With r2SCAN+D4, we obtain for wurtzite aluminum antimonide (P63mc) a calculated smallest direct gap of 1.408 eV. Experiment gives AlSb (F-43m) a smallest direct gap of 2.2 eV.
With DFT-HSE06, we obtain for γ-copper(I) chloride a calculated smallest direct gap of 2.340 eV. In the lab, CuCl (F-43m) shows a band gap of 3.4 eV (direct).
Calculations on Sc4InAlN6 (Cm) with PET-OMAD-S (machine-learned potential) yield a lowest optical phonon at the zone centre (negative if imaginary) of 138.6 cm⁻¹.
With GW (G0W0@PBEsol), we obtain for In4S5Se (C2) (at 4 GPa) a calculated smallest direct gap of 1.007 eV.
With DFT-PBE, we obtain for o-hafnium oxide (Pca21) (+2% uniaxial strain parallel to [100]) a calculated smallest direct gap of 4.573 eV. As measured, unstrained HfO2 (monoclinic, P21/c) has a smallest direct gap of 5.61 eV (powder, 300 K, diffuse reflectance).
With rigid-ion Morse (force field), we obtain for Ba2SrTi3O9 (Cmmm) (at 20 GPa) a volume of 11.4 Å³/atom.
With PBE+U, we obtain for Ba2SrVO5 (I4/mcm) a volume of 17.3 Å³/atom.
With DFT-PBE, we obtain for Ba2RuNbO6 (Fm-3m) a density of states within about 0.2 eV of the Fermi level of 0.344 states/eV per atom, a spin polarisation near the Fermi level of -86.76 % and a largest spin moment on one atom of 0.606 μB.
With DFT-PBE, we obtain for Pb2Zn2TeSe3 (Fmm2) a calculated band gap of 0.53 eV.
Calculations on fcc palladium (external pressure of 3 GPa) with r2SCAN+SOC yield a density of states within about 0.2 eV of the Fermi level of 1.985 states/eV per atom and a mean Fermi velocity of 2.931 10⁵ m/s.
With DFT-r2SCAN, we obtain for RuCuAg (I4mm) (+1.5% equibiaxial strain in (110)) a density of states within about 0.2 eV of the Fermi level of 0.843 states/eV per atom and a mean Fermi velocity of 4.091 10⁵ m/s.
With DFT-PBE, we obtain for ZrCuSi2 (P4/nmm) (-3% biaxial strain in the (001) plane, other dimensions held) a mean distance to the nearest neighbour of 2.500 Å, a shortest distance from Zr to its first shell of neighbours of 2.684 Å and a longest distance from Zr to its first shell of neighbours of 3.017 Å.
With PBE+U, we obtain for Mg2GdCd5 (Cmcm) a largest spin moment on one atom of 7.020 μB.
Calculations on LaYO3 (P3m1) with PBE0@PBE yield a calculated band gap of 6.65 eV.
With PET-OMAD-S (machine-learned potential), we obtain for Al5NP2As2 (R3m) a bulk modulus of 85 GPa.
Calculations on HfTa2C3 (C2/m) with DFT (LDA) yield a density of states within about 0.4 eV of the Fermi level of 0.285 states/eV per atom.